Calculated properties

Crystal & Symmetry & System & Functional & Remark & Result & expt. \\
\hline
tetragonal Al2 Nb1 Ru4 Ti1 & P4/mmm, no. 123 & +2% biaxial strain in the (001) plane & vdW-DF & - & electronic density of states near the Fermi level (within about 0.2 eV) 0.660 states/eV per atom; strain energy E_s 13.11 meV per atom; ⟨σ_∥⟩ (tension positive) 6.790 GPa & - \\
Bi1 Sb1 Se3 & - & sheet, +1.2% biaxial strain in its plane & LDA & without LO-TO splitting & highest-frequency Γ mode without LO–TO splitting 201 cm-1 & - \\
monoclinic C3 Ge1 O8 & C2, no. 5 & - & MACE-MPA-0+D3(BJ) (machine-learned potential) & - & formation enthalpy -1.2 eV/atom & - \\
rhombohedral C5 N8 Si1 & R-3m, no. 166 & - & PET-OMat-S (machine-learned potential) & - & lowest zone-center optical phonon frequency (negative if imaginary) -701.5 cm-1 & - \\
rhombohedral lithium hexafluoroarsenate & R-3, no. 148 & +3.38% shear strain between [11-20] and [1-100] & PBEsol & - & mean nearest-neighbour (NN) spacing 1.801 angstrom; shortest F–neighbor distance in the first coordination shell 1.769 angstrom; first-shell F bond distance (max.) 1.771 angstrom & - \\
Hf2 S10 Ti2 Zr1 & - & sheet, -0.5% uniaxial strain in its plane, at right angles to a shortest lattice vector & PBEsol & - & harmonic mean of the directional hole effective masses 0.191 m0; strain energy E_s 0.301 meV per atom; 2D uniaxial stress σ (positive in tension) -0.399 N/m & - \\
hexagonal Mo3 Nb1 S6 Se6 W2 & P-62m, no. 189 & +1.5% uniaxial strain along [0001] & GFN1-xTB (tight binding) & - & electronic density of states near the Fermi level (within about 0.4 eV) 0.294 states/eV per atom; strain energy E_s 0.904 meV per atom; longitudinal stress in uniaxial tension (+) or compression (−) 1.058 GPa & - \\
monoclinic N8 Pb1 Si5 & Pm, no. 6 & - & HSE06@PBE & - & calculated smallest direct gap 3.115 eV & - \\
monoclinic Hf1 Nb2 O8 W1 & C2/m, no. 12 & - & PET-OMat-S (machine-learned potential) & - & G_Hill 75.48 GPa; aggregate Young's modulus Y (VRH) 202.2 GPa; ν (Hill average) 0.340; polycrystalline longitudinal sound velocity 6.462 km s⁻¹; aggregate shear-wave velocity V_S 3.185 km s⁻¹; Debye temperature from elastic constants 457.8 K & - \\
M'-yttrium tantalate & - & +1.6% biaxial strain in the (001) plane & PBE & - & mean atomic volume 13 Å³/atom & unstrained YTaO4 (P2/c): volume = 12.21 Å³/atom (diffraction) \\
Fe2CoNi & P2/m & +1% uniaxial strain along [010] & PBEsol & - & first-shell Ni bond distance (max.) 2.431 angstrom; ⟨ε_⊥⟩ -0.411 % & - \\
CaLaPd4Ge4 & C2/m & - & PET-OMat-S (machine-learned potential) & - & G_Hill 29.84 GPa; aggregate Young's modulus Y (VRH) 80.62 GPa & - \\
cubic Hf1 W2 & Fd-3m, no. 227 & on the lattice of HfV2 & SCAN & - & electronic density of states near the Fermi level (within about 0.2 eV) 0.394 states/eV per atom & - \\
rock-salt indium nitride & - & +2.4% biaxial strain in the (001) plane, other dimensions held & RPBE & - & lowest zone-center optical phonon frequency (negative if imaginary) 157.4 cm-1 & - \\
hexagonal Bi1 Cr2 P1 & P-6m2, no. 187 & - & r2SCAN+rVV10 & - & electronic density of states near the Fermi level (within about 0.2 eV) 0.474 states/eV per atom; average Fermi velocity 4.082 10⁵ m/s; spin polarization around the Fermi energy 12.65 %; maximum spin magnetic moment on a single atom 3.365 μ_B & - \\
TaNb3N4 & P-6m2 & - & PBEsol & - & electronic density of states near the Fermi level (within about 0.2 eV) 0.092 states/eV per atom & - \\
orthorhombic Ag2 Au1 Co1 & Pmm2, no. 25 & spins ferromagnetic & r2SCAN & doubtful: it includes the strain energy of another functional's geometry & formation enthalpy 0.2 eV/atom & - \\
orthorhombic Ti1 W1 & Cmmm, no. 65 & - & PET-OMat-S (machine-learned potential) & - & mean atomic volume 16 Å³/atom & - \\
hexagonal Al1 B3 N4 & P-6m2, no. 187 & at 6 GPa & r2SCAN & - & electronic density of states near the Fermi level (within about 0.4 eV) 0.156 states/eV per atom & - \\
cubic Co3 Fe5 & Im-3m, no. 229 & - & LDA & doubtful: it includes the strain energy of another functional's geometry & formation enthalpy 0.0 eV/atom & - \\
HfTaSi & Pnma & on the lattice of HfMoSi & PBEsol & - & mean nearest-neighbour (NN) spacing 2.575 angstrom; ⟨d⟩ from the Ta site to its 6 NNs 2.618 angstrom & - \\
cubic Ag1 Co2 Ta1 & Fm-3m, no. 225 & - & PET-OMat-S (machine-learned potential) & - & formation enthalpy 0.1 eV/atom & - \\
In3PAsSb & Cm & - & PBE & - & volumetric mass density 5.184 g/cc; mean nearest-neighbour (NN) spacing 2.648 angstrom; lattice constant a 14.66 angstrom; lattice constant b 4.419 angstrom; unit-cell parameter c 6.252 angstrom; conventional unit cell angle β 115.2 deg & - \\
tetragonal Ca1 Hf2 Mg1 P4 & P4/mmm, no. 123 & - & PBEsol & - & electronic density of states near the Fermi level (within about 0.2 eV) 0.252 states/eV per atom & - \\
2H-SiGe & - & - & rSCAN & - & mean atomic volume 21 Å³/atom & - \\
trigonal Ga1 In3 N4 & P3m1, no. 156 & -1% biaxial strain in the (0001) plane & PBE & - & strain energy E_s 2.503 meV per atom; ⟨σ_∥⟩ (tension positive) -2.580 GPa & - \\
hexagonal Cd1 Li2 Si1 & P-6m2, no. 187 & - & r2SCAN & - & formation enthalpy 0.3 eV/atom & - \\
orthorhombic F2 Hf1 Mo1 O4 & Pmmm, no. 47 & - & RPBE & - & electronic density of states near the Fermi level (within about 0.2 eV) 0.259 states/eV per atom & - \\
bcc iron & Im-3m, no. 229 & - & PW91 & - & mean atomic volume 11 Å³/atom & volume = 11.70 Å³/atom (8 K, diffraction) \\
monoclinic Ge1 Ir1 Pt1 Si1 & Pm, no. 6 & +1.2% biaxial strain in the (001) plane & PET-OMAD-S (machine-learned potential) & - & strain energy E_s 3.998 meV per atom; ⟨σ_∥⟩ (tension positive) 3.461 GPa & - \\
tetragonal Al2 Ba1 Hf1 O6 & P4/mmm, no. 123 & - & PBE & - & Debye temperature from elastic constants 604.4 K & - \\
Zr2TiMoSe8 & P2/m & - & SCAN & doubtful: it includes the strain energy of another functional's geometry & formation enthalpy -1.1 eV/atom & - \\